| formula | symmetry | case | method | remark | result | experiment |
|---|---|---|---|---|---|---|
| Ruddlesden–Popper Sr3Ti2O7 | I4/mmm | - | DD-PBE0 | - | computed widest gap near the Fermi level 3.740 eV; computed gap between filled and empty levels 3.740 eV | band gap = 3.2 eV (layered perovskite) |
| stannite CdCu2Se4Sn | - | Te atom occupying a Se lattice site, 1 in 16 | rev-vdW-DF2 | - | computed widest gap near the Fermi level 0.333 eV; computed gap between filled and empty levels 0.000 eV | undoped CdCu2Se4Sn (I-42m): band gap = 0.89 eV |
| β-O7Si2Y2 | - | Ca atom occupying an Y lattice site, 1 in 6 | DD-RSH-CAM | - | computed widest gap near the Fermi level 5.812 eV; computed gap between filled and empty levels 1.659 eV; net spin moment of the cell 1 μB; largest spin moment on one atom 0.370 μB | - |
| Ag2S5Sr2Zr | C2/m | neutral Sr vacancy defect, 30-atom cell | DD-RSH-CAM+SOC | - | computed widest gap near the Fermi level 1.222 eV; computed gap between filled and empty levels 0.393 eV | - |
| S2SeZn3 | P3m1 | neutral Zn vacancy defect (next to 4 S), 24-atom cell | DFT (PBEsol) | doubtful: the moment doesn't fit the electron count, so bands are partly filled on this k-mesh | computed widest gap near the Fermi level 1.768 eV; computed gap between filled and empty levels 0.000 eV | - |
| HfS6TiZr | - | 2D form | hybrid DFT (HSE06) | - | computed widest gap near the Fermi level 1.541 eV; computed gap between filled and empty levels 1.541 eV | - |
| Mo3S4Se4W | P-6m2 | neutral S on the Se site (next to 3 Mo), 36-atom cell | r2SCAN+D3(BJ) | - | computed widest gap near the Fermi level 0.736 eV; computed gap between filled and empty levels 0.736 eV | - |
| Cl5Fr2OTa | I4mm | - | r2SCAN+D3(BJ)-ATM | - | computed widest gap near the Fermi level 3.144 eV; computed gap between filled and empty levels 3.144 eV | - |
| Ba2LaNbO6 | C2/m | Ca atom occupying a Ba lattice site, 1 in 6 | hybrid DFT (HSE06) | - | computed widest gap near the Fermi level 4.682 eV; computed gap between filled and empty levels 4.682 eV | - |
| Cd2Pb5Se2Te5 | Cm | - | DFT (PBEsol) | - | computed widest gap near the Fermi level 0.210 eV; computed gap between filled and empty levels 0.210 eV | - |
| LiN2V | I-42d | - | hybrid DFT (HSE06) | - | computed widest gap near the Fermi level 2.325 eV; computed gap between filled and empty levels 2.325 eV | - |
| Al5As6In | C2 | neutral As vacancy defect (next to 3 Al and 1 In), 48-atom cell | hybrid DFT (HSE06) | - | computed widest gap near the Fermi level 0.922 eV; computed gap between filled and empty levels 0.554 eV; net spin moment of the cell 1 μB; largest spin moment on one atom 0.133 μB | - |
| Mg5S4Se | I4/mmm | - | GW (G₀W₀@r2SCAN) | - | computed widest gap near the Fermi level 4.105 eV; computed gap between filled and empty levels 4.105 eV | - |
| AgAlCd2Se4 | I-42m | neutral Se vacancy defect, 32-atom cell | HSEsol | - | computed widest gap near the Fermi level 1.931 eV; computed gap between filled and empty levels 1.931 eV | - |
| Cl8Hg2PdRb2 | C2/m | Se atom occupying a Cl lattice site (1-fold site), 1 in 16 | RS-DDH | - | computed widest gap near the Fermi level 3.268 eV; computed gap between filled and empty levels 3.268 eV; net spin moment of the cell 1 μB; largest spin moment on one atom 0.401 μB | - |
| S6Se2Sn3Zr | P3m1 | P atom occupying a S lattice site (site 4 of 6), 1 in 18 | DD-r2SCANH | - | computed widest gap near the Fermi level 1.018 eV; computed gap between filled and empty levels 1.018 eV; net spin moment of the cell 1 μB; largest spin moment on one atom 0.476 μB | - |
| GaN5Sc4 | I4/mmm | Ti atom occupying a Sc lattice site (site 2 of 2), 1 in 20 | hybrid DFT (HSE06) | - | computed widest gap near the Fermi level 0.887 eV; computed gap between filled and empty levels 0.000 eV | - |
| AsGa3InSb3 | Pmm2 | - | hybrid DFT (HSE06) | - | computed widest gap near the Fermi level 0.363 eV; computed gap between filled and empty levels 0.363 eV | - |
| Fe2K3NaO8 | P-3m1 | - | MVS | - | computed widest gap near the Fermi level 1.172 eV; computed gap between filled and empty levels 1.172 eV | - |
| thortveitite-type O7Sc2Si2 | - | Ru atom occupying a Sc lattice site, 1 in 8 | r2SCAN+rVV10 | doubtful | computed widest gap near the Fermi level 1.373 eV | - |
| Ge8SSe3Te4 | Pm | - | rVV10 | - | computed widest gap near the Fermi level 0.732 eV; computed gap between filled and empty levels 0.732 eV | - |
| AlGa3In4P8 | Cm | neutral Ga vacancy defect (site 1 of 2), 32-atom cell | DSH | doubtful: the moment doesn't fit the electron count, so bands are partly filled on this k-mesh | computed widest gap near the Fermi level 0.810 eV; computed gap between filled and empty levels 0.000 eV; net spin moment of the cell 1.5 μB; largest spin moment on one atom 0.338 μB | - |
| Br2CsIn | C2/c | - | hybrid DFT (HSE06) | - | computed widest gap near the Fermi level 2.998 eV; computed gap between filled and empty levels 2.998 eV | - |
| Bi2O9Si3 | P63/m | Nb atom occupying a Bi lattice site, 1 in 4 | hybrid DFT (HSE06) | - | computed widest gap near the Fermi level 2.518 eV; computed gap between filled and empty levels 1.759 eV; net spin moment of the cell 2 μB; largest spin moment on one atom 1.476 μB | - |